GaSeSi₃ (space group P3̄m1, No. 164), temperature: 300 by Boltzmann equation in r²SCAN+rVV10 -> orientation-averaged phonon thermal conductivity at room temperature from r²SCAN Boltzmann transport calculations 24.88 W m-1 K-1, mean phonon Γ/ω (r2SCAN+vdW, 300 K) 0.5 %, fraction of the phonon thermal conductivity carried by interband tunneling at room temperature (r2SCAN BTE) 0.78 %
AsAuSi (space group R3m, No. 160) by r²SCAN -> mean atomic volume 22.6 A^3/atom
TlCuZrTe3 (space group Cmcm) by r²SCAN -> magnetic moment 0.00 μ_B/atom
AsOCl (arsenic(III) oxychloride) (space group P2₁2₁2₁, No. 19), (101) surface plane by r²SCAN+rVV10 -> specific surface energy 0.15 J m-2
Ag₃PS₄ (silver tetrathiophosphate) (space group I4̄2m, No. 121) by r²SCAN -> mean atomic volume 21.7 A^3/atom; vs observed: Ag3PS4 (Pmn21): volume 21.32 Å³/atom (diffraction)
tantalum carbide Ta₄C₃ (space group C2/m, No. 12) by r²SCAN -> magnetic moment 0.00 μ_B/atom
beryllium iron fluoride BeFeF₄ (space group Cmcm, No. 63) by HSE06, on the structure from r²SCAN+rVV10 -> optical dielectric constant 2.08
copper titanium oxide Cu₂TiO₃ (space group Pmmn, No. 59) by r²SCAN+U+rVV10 -> compression modulus 67 GPa
cubic Laves phase Co₂Lu by r²SCAN -> magnetic moment 0.73 μ_B/atom
lithium copper zinc silicide Li₁₉Cu₂Zn₃Si₈ (space group P4̄, No. 81), wavelength: 633, thickness: 10 by PBEsol, from the optical spectrum -> free-carrier plasma energy 4.62 eV
C7N (space group R3m) by r²SCAN -> computed energy gap 0.00 eV
AsP₅Ru₆Ti₆ (space group P6̄2m, No. 189) by r²SCAN+rVV10 -> crystal density 7.51 g/cm^3, energy relative to competing phases 23 meV atom⁻¹, E_coh 6.08 eV per atom, N(EF) 0.86 per eV per atom